First-principles data

formula & symmetry & functional & volume per atom [Å³ per atom] & experiment \\
\hline
orthorhombic Cm$_3$NbO$_7$ & C222$_1$ & r2SCAN & 14.4 & - \\
rhombohedral Sc$_6$B$_8$NF & R3m & r2SCAN & 10.8 & - \\
orthorhombic TiGeO$_4$ & Cmcm & r2SCAN & 11.6 & - \\
orthorhombic W$_2$MoGeSi$_5$ & Fmm2 & r2SCAN & 13.7 & - \\
hexagonal LaY$_2$In$_3$O$_9$ & P6$_3$cm & HSE06 & 14.5 & - \\
orthorhombic KBaCdPTe & Cmc2$_1$ & r²SCAN+rVV10 & 33.9 & - \\
trigonal LiZnC & P$\bar{3}$m1 & r2SCAN & 13.3 & - \\
triclinic scandium zirconate (Sc$_4$Zr$_3$O$_{12}$) & P$\bar{1}$ & r2SCAN & 11.7 & - \\
pyrochlore gadolinium hafnate & - & r2SCAN & 13.3 & - \\
KTl3Zn2B4O10 & P-1 & r2SCAN & 15.3 & - \\
triclinic Sc$_{17}$Ti$_4$Ta$_4$C$_{21}$ & P$\bar{1}$ & r2SCAN & 13.3 & - \\
rhombohedral Co$_2$TcO$_4$(OH)$_3$ & R$\bar{3}$ & r²SCAN+U+rVV10 & 11.0 & - \\
trigonal Nb$_2$In$_2$C & P$\bar{3}$m1 & r2SCAN & 17.5 & - \\
tetragonal Li$_4$MgIn$_2$SiTe$_4$Se$_4$ & P$\bar{4}$2m & r²SCAN+rVV10 & 27.6 & - \\
cubic Sr$_3$SnS$_4$ & I$\bar{4}$3m & r2SCAN & 27.0 & - \\
monoclinic silver metaantimonate (AgSbO$_3$) & C2/m & r2SCAN & 14.2 & AgSbO3 (Fd-3m): volume = 13.44 Å³/atom (298 K, diffraction) \\
triclinic Ba$_{15}$GdMnSc$_{15}$O$_{40}$ & P1 & r2SCAN & 15.5 & - \\
tetragonal Hf$_2$VMoSi$_2$ & P$\bar{4}$m2 & r2SCAN & 16.2 & - \\
hexagonal MnW$_5$Se$_{12}$ & P$\bar{6}$2m & r²SCAN+rVV10 & 20.6 & - \\
monoclinic In$_2$Ga$_4$Al$_2$SbAs$_7$ & Pm & r²SCAN+rVV10 & 24.6 & - \\
Fe2Te & P63/mcm & r2SCAN & 19.0 & - \\
tetragonal ReAlGe & I4mm & r2SCAN & 14.2 & - \\
tetragonal TaV$_2$O$_6$ & P4$_2$/mnm & r2SCAN & 10.5 & - \\
rhombohedral Zr$_6$Cu$_3$P$_8$ & R$\bar{3}$m & r2SCAN & 17.5 & - \\
NaGdGe38Se8S32 & P-1 & r2SCAN & 21.9 & - \\
monoclinic La$_2$O$_2$(O$_2$) & C2/m & r2SCAN & 15.5 & - \\
hexagonal ordered Ta$_{0.5}$Nb$_{0.5}$C & P6$_3$/mmc & r2SCAN & 11.7 & - \\
ScNiSi & Pnma & r2SCAN & 14.7 & volume = 14.81 Å³/atom (diffraction) \\
tetragonal Rh$_2$Ga$_3$As$_4$ & P$\bar{4}$m2 & r²SCAN+rVV10 & 20.5 & - \\
Gd2Ti2O5S2 & I4/mmm & r2SCAN & 15.1 & - \\
orthorhombic InAsSe$_3$ & Cmc2$_1$ & rev-vdW-DF2 & 24.9 & - \\
CdIn2GeP4 & I-4 & r²SCAN+rVV10 & 23.8 & - \\